{"compound": "Be2MgSe3", "space_group": "Cc, monoclinic", "method": "r²SCAN+rVV10", "cell volume per atom [Å³ per atom]": 20}
{"compound": "Cu2GaInSe4", "space_group": "I-42m, tetragonal", "method": "r2SCAN", "cell volume per atom [Å³ per atom]": 23}
{"compound": "Ba2Pd3", "space_group": "Cmce, orthorhombic", "method": "r2SCAN", "cell volume per atom [Å³ per atom]": 25}
{"compound": "Cu2MgSiSeS3", "space_group": "Pmn21", "method": "HSE06", "cell volume per atom [Å³ per atom]": 20}
{"compound": "AsTi", "space_group": "P6_3/mmc, hexagonal", "method": "r²SCAN+rVV10", "cell volume per atom [Å³ per atom]": 17}
{"compound": "Ca2LaO6Ru", "space_group": "Pc, monoclinic", "method": "r2SCAN", "cell volume per atom [Å³ per atom]": 13}
{"compound": "HgCd2Te3", "space_group": "Cc", "method": "B3LYP", "cell volume per atom [Å³ per atom]": 37}
{"compound": "CuHg2InS4", "space_group": "Pmn2_1, orthorhombic", "method": "r2SCAN", "cell volume per atom [Å³ per atom]": 23}
{"compound": "PbSnTe2", "space_group": "R-3m, rhombohedral", "method": "r²SCAN+rVV10", "cell volume per atom [Å³ per atom]": 33}
{"compound": "Hf2NZr", "space_group": "C222_1, orthorhombic", "method": "r2SCAN", "cell volume per atom [Å³ per atom]": 18}
{"compound": "TaVW", "space_group": "Imma, orthorhombic", "method": "r²SCAN+rVV10", "cell volume per atom [Å³ per atom]": 16}
{"compound": "B2O6ScTm", "space_group": "R-3, rhombohedral", "method": "HSE06", "cell volume per atom [Å³ per atom]": 11}
{"compound": "Ca3Ti2O7", "space_group": "Cmc21", "method": "HSEsol", "cell volume per atom [Å³ per atom]": 12}
{"compound": "Ba2Cu2LaNbO8", "space_group": "Ima2, orthorhombic", "method": "r²SCAN+U", "cell volume per atom [Å³ per atom]": 14}
{"compound": "stillwellite-type BCaO5P", "method": "r2SCAN", "cell volume per atom [Å³ per atom]": 11, "measured": "volume = 10.65 Å³/atom (diffraction)"}
{"compound": "CoNaO3Rb", "space_group": "C2/c, monoclinic", "method": "r²SCAN+U", "cell volume per atom [Å³ per atom]": 14}
{"compound": "Mg3ReH7", "space_group": "P63/mmc", "method": "r2SCAN", "cell volume per atom [Å³ per atom]": 10}
{"compound": "Cs3Nd(PO4)2", "space_group": "P-3m1", "method": "r2SCAN", "cell volume per atom [Å³ per atom]": 18}
{"compound": "kagome-staircase Mn3O8V2", "method": "r²SCAN+U", "cell volume per atom [Å³ per atom]": 12, "measured": "volume = 11.96 Å³/atom (153 K, diffraction)"}
{"compound": "Ag2SiTe4Zn", "space_group": "I-42m, tetragonal", "method": "HSE06+D3", "cell volume per atom [Å³ per atom]": 29}
{"compound": "TiP-type AsZr", "method": "r2SCAN", "cell volume per atom [Å³ per atom]": 20, "measured": "volume = 20.16 Å³/atom (diffraction)"}
{"compound": "Gd3As2Te", "space_group": "P-3m1", "method": "r2SCAN", "cell volume per atom [Å³ per atom]": 27}
{"compound": "HfPd5", "space_group": "Cmmm", "method": "r2SCAN", "cell volume per atom [Å³ per atom]": 16}
{"compound": "P7Rh12Sc2", "space_group": "P-6, hexagonal", "method": "r2SCAN", "cell volume per atom [Å³ per atom]": 14}